DFT results

| Compound | Space group | Case | Functional | Remark | Result | measured |
|---|---|---|---|---|---|---|
| CsCl-type CoFe | - | - | r2SCAN+SOC | - | DOS near E$_F$ (about ±0.4 eV) 0.429 states/eV per atom; highest spin moment of any atom 3.044 μB; maximum absolute local orbital moment 0.061 μB | ordered moment = 3 μB (B2, for Fe, ordered alloy, approximate value, polarised neutron diffraction) |
| Al1 V3 Zr2 | R$\bar{3}$m, #166 | - | DFT-r2SCAN | - | DOS near E$_F$ (about ±0.4 eV) 1.484 states/eV per atom | - |
| CaZnSn | Cmcm | - | r2SCAN-L | - | DOS near E$_F$ (about ±0.4 eV) 0.231 states/eV per atom | - |
| S2 Sb1 Te3 Y6 | C2/m, #12 | - | HISS | - | DOS near E$_F$ (about ±0.4 eV) 0.342 states/eV per atom | - |
| C1 Ge1 Si2 | Pmm2, #25 | B$_\text{Si}$ (site 6 of 6), 1 out of 24 | HISS | - | DOS near E$_F$ (about ±0.4 eV) 0.064 states/eV per atom | - |
| L10 NiFe | - | - | DFT-PBEsol | - | DOS near E$_F$ (about ±0.4 eV) 0.834 states/eV per atom; spin polarisation in the vicinity of the Fermi level -20.32 %; highest spin moment of any atom 2.562 μB | NiFe (alloy, Fm-3m): ordered moment = 2.6 μB (for Fe, neutron diffuse scattering) |
| ScAuGa | P-6m2 | neutral Au-on-Ga antisite, 36-atom cell | rev-vdW-DF2 | doubtful | DOS near E$_F$ (about ±0.4 eV) 0.502 states/eV per atom | - |
| Ag3 Al2 Sr1 | P6/mmm, #191 | La$_\text{Sr}$, 25% La doping | SCAN | - | DOS near E$_F$ (about ±0.4 eV) 0.470 states/eV per atom | - |
| Mg1 Pd1 Pt1 Zr1 | F$\bar{4}$3m, #216 | neutral Pt$_\text{Zr}$, 32-atom supercell | DFT-r2SCAN | - | DOS near E$_F$ (about ±0.4 eV) 0.536 states/eV per atom | - |
| InPd4Bi3 | Imm2 | - | DFT-PBEsol | - | DOS near E$_F$ (about ±0.4 eV) 0.503 states/eV per atom; arithmetic mean of the Voigt and Reuss shear moduli 24.75 GPa; modulus of elasticity (Hill average) 68.85 GPa; highest Γ-point phonon frequency of the simulation cell 195.6 1/cm; Poisson's ratio (Hill) 0.391; longitudinal acoustic velocity (polycrystalline average) 3.499 km/s | - |
| Al1 O4 V1 Zn1 | Imma, #74 | neutral vanadium-on-aluminum antisite defect, 28-atom supercell | DFT-r2SCAN | - | DOS near E$_F$ (about ±0.4 eV) 0.149 states/eV per atom; spin polarisation in the vicinity of the Fermi level 99.99 %; total magnetization of the cell 10 μB; highest spin moment of any atom 1.635 μB | - |
| Ta2TiSiC4 | P3m1 | Bi substituting for Ta (site 1 of 2), 1 in 8 | DFT-HSE06 | - | DOS near E$_F$ (about ±0.4 eV) 0.236 states/eV per atom | - |
| Sc5 Si3 | P6$_3$/mcm, #193 | Ba$_\text{Sc}$ (8-fold site), 1 out of 20 | MS-B86bl | - | DOS near E$_F$ (about ±0.4 eV) 0.585 states/eV per atom | - |
| Cu2 Ir1 Mg3 | P$\bar{3}$m1, #164 | neutral V$_\text{Ir}$, 48-atom supercell | rev-vdW-DF2 | - | DOS near E$_F$ (about ±0.4 eV) 0.329 states/eV per atom | - |
| Br6 K1 Re1 | R$\bar{3}$, #148 | Mn$_\text{Re}$, 1 out of 4 | BLYP | doubtful: the average over energy may be far from the value at the Fermi level itself, and can even change the other way | DOS near E$_F$ (about ±0.4 eV) 0.583 states/eV per atom; spin polarisation in the vicinity of the Fermi level 50.01 % | - |
| Cu4 La2 Si3 Zn1 | C222, #21 | Pb$_\text{Si}$ (4-fold site), 1 out of 9 | DFT-r2SCAN | - | DOS near E$_F$ (about ±0.4 eV) 0.400 states/eV per atom | - |